Calculated properties

compound & symmetry & case & method & remark & result & measured \\
\hline
beta-trisilicon tetranitride & - & at 6 GPa & r2SCAN meta-GGA & - & ΔV/V -2.236 % & - \\
C1 Mg2 Pt6 & Fm-3m, cubic & on the lattice of Mg2Rh6C & HSE06 hybrid DFT & - & mean density of states in a window of roughly ±0.2 eV centred on E$_{F}$ 0.071 states/eV per atom & - \\
Br1 Cl3 Li3 Na1 & Pm-3m, cubic & - & DFT (PBEsol) & - & Li$_{4}$Cl$_{3}$Br–Na$_{4}$Cl$_{3}$Br mixing energy (Pm-3m endmembers as reference) 20.19 meV per atom; Poisson's ratio (Voigt–Reuss–Hill average) 0.238; v$_{L}$ (polycrystal) 4.717 km/s; v$_{t}$ (polycrystal) 2.767 km/s; Debye temperature derived from elastic moduli 343.5 K & - \\
Ge1 N4 Sn1 Zn2 & I-4, tetragonal & - & PET-OMat-S+D3(BJ) (machine-learned potential) & without LO-TO splitting & top zone-centre optical mode 689 cm-1 & - \\
Au4 Ba1 Sr7 & P3m1, trigonal & - & r2SCAN meta-GGA & - & mass density 4.917 g/cm3; mean nearest-neighbor separation 3.125 Å; lattice parameter a 9.155 Å; unit-cell edge length c 7.158 Å; mean separation ⟨d⟩ between barium and its 3 closest neighbors 3.213 Å; mean separation ⟨d⟩ between strontium and its 3 closest neighbors 3.128 Å & - \\
Al1 Ga1 In4 N1 P5 & Cm, monoclinic & - & PET-MAD-S 1.6 (machine-learned potential) & - & maximum phonon frequency at Γ (simulation cell) 489.5 cm-1 & - \\
wurtzite boron monophosphide & - & - & GFN1-xTB (tight binding) & - & calculated minimum vertical band gap 2.622 eV & BP (F-43m): smallest direct gap 4.25 eV (film, photo- and electroreflectance) \\
Nb1 O6 Sc1 Sr2 & C2/m, monoclinic & +3.6% shear strain between [001] and [010] & SCAN0 & - & calculated energy gap 5.6 eV & - \\